Calculated properties

hybrid DFT (HSE06) predicts that B1 zinc oxide (+1.5% axial strain in the [001] direction) has a theoretical band gap of 2.6 eV. As measured, unstrained ZnO (P63mc) has a band gap of 3.37 eV (300 K).

WC predicts that Ti2NiSi2 (space group P4/mbm) has a theoretical band gap of 0.0 eV.

hybrid DFT (HSE06) predicts that ZnW3 (space group Pm-3n, cubic) (using the Nb3Zn cell parameters) has a theoretical band gap of 0.0 eV.

rev-vdW-DF2 predicts that In7P2As2Sb3 (space group R3m, rhombohedral) (+2.4% axial strain in the [0001] direction) has a theoretical band gap of 0.0 eV.

hybrid DFT (HSE06) gives 2H-ScCuO2 (space group P63/mmc) (-2% uniaxial strain along [0001]) a theoretical band gap of 3.6 eV. In experiments on unstrained ScCuO2 (phase not stated), the optical gap is 3.3 eV.

mBEEF gives GaCoMn2 (space group F-43m, cubic) (+3.6% (001) biaxial strain) a theoretical band gap of 0.0 eV. Experimentally, unstrained GaCoMn2 (F-43m) has a band gap of 0 eV (metallic, no gap).

HISS+SOC gives WY6O12 (space group R-3, rhombohedral) (-3% (11-20) biaxial strain) a theoretical band gap of 5.0 eV.

DFT-PBEsol gives InYN2 (space group I41/amd, tetragonal) a theoretical band gap of 1.3 eV.

MS2 gives BiLi4RbCsSb (space group Pmm2, orthorhombic) (pressure: 2 GPa) a theoretical band gap of 0.9 eV.

WC gives Sr2Mg2Au2Si3Ge (space group C2) a theoretical band gap of 0.0 eV.

r²SCAN+D3(BJ)+SOC predicts that TiNbN2 (space group Pmc21, orthorhombic) (using the NbMoN2 cell parameters) has a theoretical band gap of 0.0 eV.

HSEsol gives AlMn2Ge (space group I4mm, tetragonal) (-1% axial strain in the [110] direction) a theoretical band gap of 0.0 eV.

B3PW91 gives Al3InCd2O8 (space group R-3m, rhombohedral) a theoretical band gap of 3.8 eV.

hybrid DFT (HSE06) predicts that PbBe2S3 (space group P-3m1, trigonal) has a theoretical band gap of 0.0 eV.

B3PW91 predicts that PdBaO3 (space group P63mc, hexagonal) (+2.4% [11-20] uniaxial strain, lateral dimensions fixed) has a theoretical band gap of 3.6 eV.

DFT (r2SCAN) predicts that orthorhombic tridymite (silica) (space group C2221, orthorhombic) (-1% axial strain in the [001] direction) has a theoretical band gap of 6.3 eV. Experiment gives unstrained SiO2 (amorphous, fused silica) a band gap of 8.9 eV.

hybrid DFT (HSE06) predicts that In2AgPSe2 (space group I-4m2, tetragonal) has a theoretical band gap of 0.9 eV.

DFT-PBEsol gives Mg2HgPb (space group Fm-3m) (on the lattice of Mg2HgGe) a theoretical band gap of 0.0 eV.

hybrid DFT (HSE06) gives Sc2Y2O (space group P4/mmm, tetragonal) a theoretical band gap of 0.0 eV.

hybrid DFT (HSE06) gives Zr2Hf (space group P6/mmm, hexagonal) (-0.5% (0001) biaxial strain) a theoretical band gap of 0.0 eV. In experiments on unstrained Zr2Hf (phase not stated), the band gap is 0 eV (a metal, no gap).

DFT-PBEsol gives BSi2P (space group I-42d) (at 12 GPa) (remark: doubtful: the gap is so narrow that the bands may be crossed or inverted) a theoretical band gap of 0.1 eV.

PBEsol+U gives CuLaO2 (space group C2/m, monoclinic) a theoretical band gap of 3.0 eV.

r²SCAN+D3(BJ) predicts that CdZn2Se3 (space group P31m) (on the lattice of CdZn2S3) has a theoretical band gap of 2.0 eV.

DFT (LDA) gives AlNbO4 (aluminum niobate) (space group Pnc2, orthorhombic) (+1.6% axial strain in the [100] direction) a theoretical band gap of 3.0 eV.

BLYP+D3(BJ) gives In2CdTeSSe2 (space group P1, triclinic) a theoretical band gap of 0.8 eV.

hybrid DFT (HSE06) gives GaAgZr6 (space group Pm-3, cubic) a theoretical band gap of 0.0 eV.

hybrid DFT (HSE06) gives In3Ga2As5 (space group R3m) (+3% biaxial strain in the (0001) plane) a theoretical band gap of 0.3 eV.

hybrid DFT (HSE06) predicts that MnBaK2Br6 (space group P-3m1, trigonal) has a theoretical band gap of 4.1 eV.

hybrid DFT (HSE06) gives AlPd2Y3 (space group P4/mmm, tetragonal) a theoretical band gap of 0.0 eV.

BLYP gives GaCa3AsO3 (space group P63/mmc, hexagonal) a theoretical band gap of 0.7 eV.

PBEsol0 gives ZrCa6Se8 (space group Fm-3m, cubic) (pressure: 1 GPa) a theoretical band gap of 3.1 eV.

PBEsol+DMFT gives MoW2Si6 (space group C222, orthorhombic) a theoretical band gap of 0.0 eV.